SCAN gives PbAl₂TiO₆ (P4/mmm, No. 123) (with the lattice vectors of PbAl₂HfO₆) (remark: doubtful) a mean electron effective mass of 1.21 m_e. rigid-ion Morse (force field) predicts that BaSrZr₂O₆ (P4/mmm, No. 123) (under biaxial strain of -1.5% in the (001) plane) has an energy relative to the unstrained cell of 9.549 meV/atom and a mean in-plane stress, positive in tension of -7.258 GPa. DFT-r2SCAN predicts that Sr₃ScVO₆ (C2/c, No. 15) has a largest spin moment on one atom of 1.730 μB. SCAN gives HfMoSe2Te2 (P3m1) a density of states within about 0.2 eV of the Fermi level of 0.294 states/eV per atom. TPSS gives SrCaNi₅Zn₅ (Cmm2, No. 35) (ε_[100] = -3%, uniaxial) a density of states within about 0.4 eV of the Fermi level of 0.525 states/eV per atom, an energy relative to the unstrained cell of 7.706 meV/atom and a uniaxial stress, positive in tension of -3.501 GPa. Stillinger-Weber (force field) predicts that ordered Cd₀.₈Hg₀.₂Se (P3m1, No. 156) (under biaxial strain of -1.2% in the (0001) plane) has a volume of 27.3 Å³/atom. DFT-r2SCAN gives SrCuSb (P6₃/mmc, No. 194) (ε_[0001] = +1%, uniaxial) a mean transverse strain of -0.164 %. MS2 predicts that Ga₂CS (R3m, No. 160) (ε_[0001] = +1%, uniaxial) has a hole mass (harmonic mean over directions) of 0.282 m_e, an energy relative to the unstrained cell of 0.498 meV/atom and a uniaxial stress, positive in tension of 1.232 GPa. AM05 predicts that MgZn (Pm-3m) (at 7.5 GPa) has a density of states within about 0.2 eV of the Fermi level of 0.294 states/eV per atom and a mean Fermi velocity of 12.63 10⁵ m/s. DFT-r2SCAN predicts that YSc₂InN₄ (R3̄m, No. 166) (ε_[0001] = -3.6%, uniaxial) has a hole mass (harmonic mean over directions) of 0.626 m_e. AM05 gives ordered Sn₀.₅Si₀.₅O₂ (P2, No. 3) (remark: doubtful: it includes the strain energy of another functional's geometry) a formation energy of -1.87 eV/atom. MACE-MPA-0 (machine-learned potential) gives elpasolite Cs2LiYCl6 (Fm-3m) (+0.5% biaxial strain in the (110) plane) an energy relative to the unstrained cell of 0.164 meV/atom and a mean in-plane stress, positive in tension of 0.171 GPa. MACE-MPA-0 (machine-learned potential) gives PtPdTe2Se2 (Pm) (+1.2% uniaxial strain along [010]) a volume of 23.5 Å³/atom. rigid-ion Morse (force field) gives CrAl3O6 (R3) (at 3 GPa) a volume of 8.6 Å³/atom. DFT-PBEsol gives theta-TaN (P-6m2) (+1.5% biaxial strain in the (0001) plane) a volume of 10.9 Å³/atom. As measured, unstrained TaN (P-6m2) has a volume of 10.78 Å³/atom (diffraction). DFT-PBE predicts that Hf₂ZrSiO₈ (I4̄m2, No. 119) (remark: doubtful: it includes the strain energy of another functional's geometry) has a formation energy of -3.15 eV/atom. TPSS gives a sheet of BiSbSe3 (remark: doubtful) a hole mass (harmonic mean over directions) of 0.574 m_e. WC gives Fe₇Pt (Im3̄m, No. 229) a density of states within about 0.2 eV of the Fermi level of 0.898 states/eV per atom, a spin polarisation near the Fermi level of 7.99 % and a largest spin moment on one atom of 2.487 μB. HSE06@PBE predicts that ordered Ge₀.₈Si₀.₂ (C2/m, No. 12) (under biaxial strain of +0.8% in the (100) plane) has a theoretical smallest direct gap of 0.653 eV. As measured, Ge0.8Si0.2 (hexagonal (lonsdaleite, 2H) random alloy, P63/mmc) has a band gap of 0.57 eV (nanostructure, 4 K, photoluminescence). DFT-r2SCAN gives ordered Si₀.₅Ge₀.₅ (P6̄m2, No. 187) (+1.6% (0001) biaxial strain, out-of-plane dimension fixed) a mean distance to the nearest neighbour of 2.402 Å, a shortest distance from Ge to its first shell of neighbours of 2.427 Å and a longest distance from Ge to its first shell of neighbours of 2.480 Å. GFN1-xTB (tight binding) gives α-Si₃N₄ (ε_[0001] = +1.2%, uniaxial) a volume of 11.5 Å³/atom. As measured, unstrained Si3N4 (P31c) has a volume of 10.49 Å³/atom (diffraction). HSE06@PBE gives bayerite H₃AlO₃ (P2₁/c, No. 14) a theoretical band gap of 7.46 eV. DFT-PBEsol gives SO₂ (P4₁2₁2, No. 92) a static dielectric constant of 5.2. DFT-r2SCAN gives Ge (Ia-3) (at 4 GPa) a volume of 20.1 Å³/atom. As measured, Ge (Fd-3m) at ambient pressure has a volume of 22.63 Å³/atom (298 K, diffraction). PW91 predicts that Zn₃SSeTe (P3m1, No. 156) has an elastic Debye temperature of 248.3 K. PET-OMat-S (machine-learned potential) gives Nb3TaO8 (C222) (-2% biaxial strain in the (100) plane) a volume of 12.2 Å³/atom. DFT-HSE06 gives Cd₂Zn₂S₃Te (P3m1, No. 156) a theoretical smallest direct gap of 0.422 eV. SevenNet-l3i5 (machine-learned potential) gives Ta₂VN₃ (R32, No. 155) a formation energy of -1.07 eV/atom. r²SCAN+D3(BJ)-ATM gives fluorite-type SrCl₂ (under biaxial strain of +1% in the (001) plane) a mean electron effective mass of 0.40 m_e. DFT-PBEsol gives NaTlZn₂F₆ (Pmm2, No. 25) an elastic Debye temperature of 302.9 K. DFT-PBEsol predicts that GeTiO4 (P-3m1) (+2.25% uniaxial strain along [11-20]) has a mean transverse strain of -0.889 %. CHGNet 0.3.0 (machine-learned potential) gives ordered Si₂.₅Ge₀.₅N₄ (Cc, No. 9) a volume of 11.0 Å³/atom.